DFT results

r2SCAN run on YHf3BN3 (Pm-3m) finished: bulk modulus = 224 GPa
r2SCAN+rVV10 run on Sr3Nb4O12 (Im-3, cubic) finished: bulk modulus = 188 GPa
r2SCAN run on AuCd-type MoPt finished: bulk modulus = 296 GPa
r2SCAN run on SrMg4Zn (Pmma, orthorhombic) finished: bulk modulus = 34 GPa
r2SCAN run on BiPtS (P213) finished: bulk modulus = 105 GPa
r2SCAN run on LiPdSb (P6_3/mmc, hexagonal) finished: bulk modulus = 85 GPa
r2SCAN run on Sc2CoZn (P4/mmm, tetragonal) finished: bulk modulus = 88 GPa
r2SCAN+rVV10 run on PbBi2Se4 (R-3m, rhombohedral) finished: bulk modulus = 37 GPa
r2SCAN run on W23RuRh48 (Pm) finished: bulk modulus = 310 GPa
r2SCAN run on HfZr4N5 (I4/m, tetragonal) finished: bulk modulus = 267 GPa
r2SCAN run on pyrophanite (MnTiO3) finished: bulk modulus = 178 GPa [experiment: bulk modulus 170 GPa]
r2SCAN run on Y5Cu2Bi (I4/mcm) finished: bulk modulus = 61 GPa
r2SCAN+D4 run on Ac3N2 (R-3m, rhombohedral) finished: bulk modulus = 54 GPa
r2SCAN run on MgZnO2 (I4_1/amd, tetragonal) finished: bulk modulus = 179 GPa
r2SCAN run on LaNi6Si4 (P-6m2) finished: bulk modulus = 175 GPa
r2SCAN+rVV10 run on spinel Cu2GeO4 (I41/amd) finished: bulk modulus = 124 GPa